{"formula": "Hf₂TiNbN₄", "sg": "No. 31", "xc": "DFT-PBE", "formation energy from the elements [eV/atom]": -1.53}
{"formula": "TaN", "sg": "No. 186", "xc": "DFT-PBEsol", "formation energy from the elements [eV/atom]": -0.88, "lab value": "TaN (phase not stated): formation enthalpy = -252.4 kJ/mol (298 K)"}
{"formula": "NiPt", "sg": "No. 187", "xc": "DFT-PBEsol", "formation energy from the elements [eV/atom]": -0.01, "lab value": "NiPt (P4/mmm): formation enthalpy = -19 kJ/mol (298 K, calorimetry)"}
{"formula": "In₂NS", "sg": "No. 166", "xc": "PW91", "formation energy from the elements [eV/atom]": -0.08}
{"formula": "SnO₂", "sg": "No. 15", "xc": "DFT (r2SCAN)", "remark": "doubtful: it includes the strain energy of another functional's geometry", "formation energy from the elements [eV/atom]": -1.56, "lab value": "SnO2 (cassiterite, P42/mnm): formation enthalpy = -581 kJ/mol (298 K)"}
{"formula": "ScCd₂", "sg": "No. 227", "xc": "LAK", "remark": "doubtful: it includes the strain energy of another functional's geometry", "formation energy from the elements [eV/atom]": -0.09}
{"formula": "TiVS₄", "case": "atomically thin sheet", "xc": "DFT-PBE", "remark": "doubtful: it includes the strain energy of another functional's geometry", "formation energy from the elements [eV/atom]": -1.04}
{"formula": "Fe₆MnPt", "sg": "No. 123", "xc": "PET-OMat-S (machine-learned potential)", "formation energy from the elements [eV/atom]": 0.01}
{"formula": "HfZr2TiO8", "sg": "R3m", "xc": "DFT-PBEsol", "formation energy from the elements [eV/atom]": -3.38}
{"formula": "Mg₂GeSiO₆", "sg": "No. 146", "xc": "r2SCAN+D3(BJ)", "remark": "doubtful: it includes the strain energy of another functional's geometry", "formation energy from the elements [eV/atom]": -2.75}
{"formula": "ordered W₀.₅Mo₀.₅S₂", "sg": "No. 187", "xc": "DFT (LDA)", "remark": "doubtful: it includes the strain energy of another functional's geometry", "formation energy from the elements [eV/atom]": -1.06}
{"formula": "alpha-Bi2O3", "sg": "P21/c", "xc": "DFT-PBEsol", "formation energy from the elements [eV/atom]": -1.23, "lab value": "formation enthalpy = -1.19 eV/atom (monoclinic, 298 K)"}
{"formula": "MgPtAs2", "sg": "R3m", "xc": "PET-OMat-S (machine-learned potential)", "formation energy from the elements [eV/atom]": -0.10}
{"formula": "Ba₂HgFeS₄", "sg": "No. 123", "xc": "SevenNet-l3i5 (machine-learned potential)", "formation energy from the elements [eV/atom]": -1.09}
{"formula": "Fe6CoPt", "sg": "P4/mmm", "xc": "DFT-PBEsol", "formation energy from the elements [eV/atom]": -0.03}
{"formula": "HgS", "sg": "No. 139", "xc": "rev-vdW-DF2", "formation energy from the elements [eV/atom]": -0.09, "lab value": "HgS (P3121): formation enthalpy = -58.2 kJ/mol (298 K, red form)"}
{"formula": "CuSn₄", "sg": "No. 68", "xc": "DFT-PBEsol", "formation energy from the elements [eV/atom]": -0.03}
{"formula": "HfSnO₄", "sg": "No. 8", "xc": "DFT (LDA)", "remark": "doubtful: it includes the strain energy of another functional's geometry", "formation energy from the elements [eV/atom]": -2.91}
{"formula": "MgZr2O5", "sg": "Cmcm", "xc": "TPSS", "remark": "doubtful: it includes the strain energy of another functional's geometry", "formation energy from the elements [eV/atom]": -3.30}
{"formula": "B2 ScPt", "sg": "Pm-3m", "xc": "DFT (LDA)", "formation energy from the elements [eV/atom]": -1.23, "lab value": "formation enthalpy = -209.6 kJ/mol"}
{"formula": "Ru₂CoSn", "sg": "No. 221", "xc": "optB88-vdW", "remark": "doubtful: it includes the strain energy of another functional's geometry", "formation energy from the elements [eV/atom]": 0.24}
{"formula": "AuZnGa", "sg": "No. 216", "xc": "DFT (LDA)", "formation energy from the elements [eV/atom]": -0.23}
{"formula": "SnZnS₂", "sg": "No. 187", "xc": "rev-vdW-DF2", "formation energy from the elements [eV/atom]": -0.53}
{"formula": "PdCuIn4", "sg": "I422", "xc": "PET-OMat-S (machine-learned potential)", "formation energy from the elements [eV/atom]": -0.19}
{"formula": "Mg2AsTe2", "sg": "P63/mmc", "xc": "optB88-vdW", "remark": "doubtful: it includes the strain energy of another functional's geometry", "formation energy from the elements [eV/atom]": -0.32}
{"formula": "Ru₄CoPtNi₂", "sg": "No. 123", "xc": "DFT (r2SCAN)", "remark": "doubtful", "formation energy from the elements [eV/atom]": 0.14}
{"formula": "FePt", "sg": "No. 166", "xc": "DFT-PBEsol", "formation energy from the elements [eV/atom]": -0.09, "lab value": "FePt (P4/mmm): formation enthalpy = -45.9 kJ/mol, or -0.238 eV per atom (give or take 0.02)"}
{"formula": "HfTiSi2", "sg": "Cmmm", "xc": "DFT-PBEsol", "formation energy from the elements [eV/atom]": -0.55}
{"formula": "TaNb", "sg": "P4/nmm", "case": "P4/nmm order with 75% unlike pairs", "xc": "DFT-PBE", "formation energy from the elements [eV/atom]": 0.00}
{"formula": "Mn5Pt2Pd3", "sg": "P2/m", "xc": "DFT-PBE", "formation energy from the elements [eV/atom]": -0.26}
{"formula": "Hf₄Zn₃", "sg": "No. 191", "xc": "DFT-PBEsol", "formation energy from the elements [eV/atom]": -0.19}
{"formula": "Hf₃Zr₃Al₆C₁₀", "sg": "No. 156", "xc": "PET-OMAD-S (machine-learned potential)", "formation energy from the elements [eV/atom]": -0.61}